First-principles data

MgGeO3 (Pbca, orthorhombic), window: 770 1250 by LDA => frequency of the strongest IR mode between 770 and 1250 cm⁻¹ 854 1/cm, IIR of the most intense line in the range 770–1250 cm⁻¹ 124 km/mol per formula unit, volume-normalised total infrared band strength in the range 770–1250 cm⁻¹ 6.51 km/mol per Å³, IR intensity ratio I_max(770–1250 cm⁻¹)/I_total(full spectrum) 4 %, maximum zone-center phonon frequency without the nonanalytic correction 913 1/cm [observed: highest zone-centre phonon = 903 cm⁻¹ (powder, micro-Raman spectroscopy)]
SrMo2O4(AsO4)2 (P21/c, monoclinic), window: 770 1250 by r²SCAN => frequency of the strongest IR mode between 770 and 1250 cm⁻¹ 770 1/cm, IIR of the most intense line in the range 770–1250 cm⁻¹ 3257 km/mol per formula unit, volume-normalised total infrared band strength in the range 770–1250 cm⁻¹ 30.27 km/mol per Å³, IR intensity ratio I_max(770–1250 cm⁻¹)/I_total(full spectrum) 23 %, maximum zone-center phonon frequency without the nonanalytic correction 1000 1/cm